Calculated properties

r²SCAN predicts that tetragonal MoBa2O5 (space group P4mm, no. 99) has a bulk elastic modulus of 49 GPa.
r2SCAN+rVV10 gives thortveitite-type scandium pyrogermanate (space group C2/m, no. 12) a bulk elastic modulus of 156 GPa.
r²SCAN gives hexagonal InAu2Sb (space group P-6m2, no. 187) a bulk elastic modulus of 90 GPa.
r²SCAN predicts that Na4MgAlAs3 (space group P21/c) has a bulk elastic modulus of 40 GPa.
r2SCAN+U predicts that monoclinic SrSeF (space group C2/m, no. 12) has a bulk elastic modulus of 46 GPa.
r²SCAN predicts that tetragonal FeAl (iron monoaluminide) (space group P4/mmm, no. 123) has a bulk elastic modulus of 110 GPa. In the lab, FeAl (B2, Pm-3m) shows a bulk modulus of 152 GPa.
r²SCAN predicts that baddeleyite titanium dioxide has a bulk elastic modulus of 186 GPa. Experimentally, TiO2 (P21/c) has a bulk modulus of 304 GPa (powder, X-ray diffraction at 15-42 GPa).
r²SCAN predicts that orthorhombic BiNdTeO6 (space group P2_12_12_1, no. 19) has a bulk elastic modulus of 123 GPa.
r²SCAN gives Ti2Ni2GeSi (space group P-4m2) a bulk elastic modulus of 165 GPa.
r²SCAN predicts that orthorhombic CuTcSc2 (space group Pmma, no. 51) has a bulk elastic modulus of 105 GPa.
r2SCAN+U predicts that monoclinic CaCo3O13P3 (space group P2_1/m, no. 11) has a bulk elastic modulus of 103 GPa.
r2SCAN+U predicts that triclinic TiNiGe2O7 (space group P1, no. 1) has a bulk elastic modulus of 112 GPa.
r²SCAN predicts that Ti8NbGa2SbH3 (space group P4/mmm) has a bulk elastic modulus of 134 GPa.
r²SCAN predicts that trigonal HgMg17Si9 (space group P31m, no. 157) has a bulk elastic modulus of 58 GPa.
r²SCAN gives HfNiSi (space group F-43m) a bulk elastic modulus of 166 GPa.
GGA-PBEsol gives tetragonal Ni8LaSr2CsP8 (space group P4/nmm, no. 129) a bulk elastic modulus of 71 GPa.